DFT results

Zn3GeTe2F6 [C2], neutral V_F defect (site 3 of 3), 36-atom supercell
functional: PBEsol
remark: doubtful
calculated maximum bandgap in the neighbourhood of the Fermi energy: 0.494 eV

LaHS2 [P21/m], (010) surface, 13.2 Å film
functional: HSEsol
remark: doubtful: it includes the strain energy of another functional's geometry
γ_surf: 0.6 J/m^2

SrCa5Zn6 [Cmmm]
functional: PET-OMat-S (machine-learned potential)
formation energy per atom: -0.2 eV per atom

CaNb3O6 [Immm], Se_O defect (site 3 of 3), site fraction 1/24
functional: r2SCAN
ΔE_sub: 5.1 eV

Cd5ZnS6 [Pm], neutral V_S defect (site 4 of 6), 24-atom supercell
functional: r2SCAN
mean outward relaxation of the nearest neighbours around the defect: -0.035 Å
maximum host-atom displacement: 0.651 Å

ZnWF6 [R-3], neutral V_W defect, 32-atom simulation cell, with respect to the elemental phases
functional: r2SCAN
remark: doubtful
formation energy: 1.5 eV

Nb2Ir2GaBi [Fdd2], Fe substituting for Ir, 1 in 8
functional: HSE06
calculated gap between the highest occupied and lowest unoccupied levels: 0.000 eV
net spin magnetisation per cell: 1 μB
largest atomic spin magnetic moment: 2.259 μB

GeSb2SeTe3 [Pm]
functional: HSE06@PBE
calculated direct band gap: 0.594 eV

Zn2SiO4(100) [I-42m], slab thickness = 7.1 Å
functional: r2SCAN
IP: 8.0 eV

Sr3Ta2O7 [I4/mmm], neutral V_O defect (site 3 of 3), 24-atom supercell
functional: optPBE-vdW
DOS within ~0.4 eV of E_F: 0.308 states/eV per atom

Ba4SrCaO6 [C2/m]
functional: r2SCAN
CBM effective mass: 0.52 m0

Zr4Ti3N7 [P-1], Fe_Ti defect (site 2 of 2), site fraction 1/6
functional: SevenNet-l3i5 (machine-learned potential)
ΔE_sub: 3.8 eV

ScRhCu2 [I4/mmm]
functional: HSE06
calculated electronic band gap: 0.0 eV

Cr4FeAl6 [Immm]
functional: PBEsol+DMFT
remark: not the ground state
largest persistent d-electron local moment in the paramagnet: 2.549 μB
largest instantaneous d-shell moment m_inst: 3.041 μB

Nb2Cr3Si [R-3m], neutral Cr_Si defect, 24-atom simulation cell, with respect to the elemental phases
functional: r2SCAN
formation energy: 2.3 eV

Y3ZnGa3Ge2 [P31m], neutral V_Y defect, 27-atom simulation cell, with respect to the elemental phases
functional: SevenNet-l3i5 (machine-learned potential)
formation energy: 2.4 eV

La5CoIn [P4/mmm]
functional: r2SCAN
cell volume per atom: 30 Å³/atom

Hf4Cr2CN5 [P-3m1], neutral C_i defect, 48-atom simulation cell, with respect to the elemental phases
functional: PBEsol
formation energy: 2.3 eV

Nb2Cr3Co [R-3m], Cu_Co defect, site fraction 1/4
functional: SevenNet-0 (machine-learned potential)
ΔE_sub: 1.0 eV

Ba2Sr2PbTe5 [Amm2]
functional: r2SCAN
hole conductivity effective mass (directional harmonic mean): 0.463 m0
energy relative to the composition-weighted average of Sr4PbTe5 and Ba4PbTe5 in their I4/mmm forms: 15.05 meV per atom

MnFe2Ni2 [R-3m]
functional: HISS
calculated electronic band gap: 0.0 eV

Ga3BNAs3(010) [Cm], slab thickness = 3.7 Å
functional: HSE06
calculated direct band gap: 2.700 eV

PdAg2F6 [P-31m], neutral V_F defect, 27-atom supercell
functional: PBEsol
net spin magnetisation per cell: 1 μB
largest atomic spin magnetic moment: 0.425 μB

Ti2TaCu6 [P6/mmm]
functional: PBEsol
cell volume per atom: 13 Å³/atom

K7NbAs4 [Pmn2_1], neutral V_K defect (11-fold site), 24-atom supercell
functional: MS1
calculated maximum bandgap in the neighbourhood of the Fermi energy: 1.376 eV
calculated gap between the highest occupied and lowest unoccupied levels: 0.000 eV
observed: undoped K7NbAs4 (Pmn21): band gap 1.8 eV

V6CrGe [Pm-3], neutral Vac_V defect, 32-atom supercell
functional: r2SCAN
mean outward relaxation of the nearest neighbours around the defect: -0.012 Å
maximum host-atom displacement: 0.252 Å

chalcopyrite InGaSb2, Zn_In defect, site fraction 1/8
functional: PBEsol
calculated gap between the highest occupied and lowest unoccupied levels: 0.000 eV

BaZrIr [P4/nmm], (100) surface, 14.0 Å film
functional: optB88-vdW
calculated electronic band gap: 0.0 eV

CsHSe [R3m], Sb_Se defect, site fraction 1/16
functional: r2SCAN
remark: doubtful: the result may have an error that comes from the set-up or the analysis
largest atomic spin magnetic moment: 0.066 μB

Pd2NiTe6(010) [C2/m], slab thickness = 4.0 Å
functional: r2SCAN
DOS within ~0.2 eV of E_F: 0.502 states/eV per atom

TiTa6W5 [Immm]
functional: r2SCAN
DOS within ~0.4 eV of E_F: 0.846 states/eV per atom

Mg2ZnCdS3Se [P4/mmm]
functional: AM05
calculated electronic band gap: 0.0 eV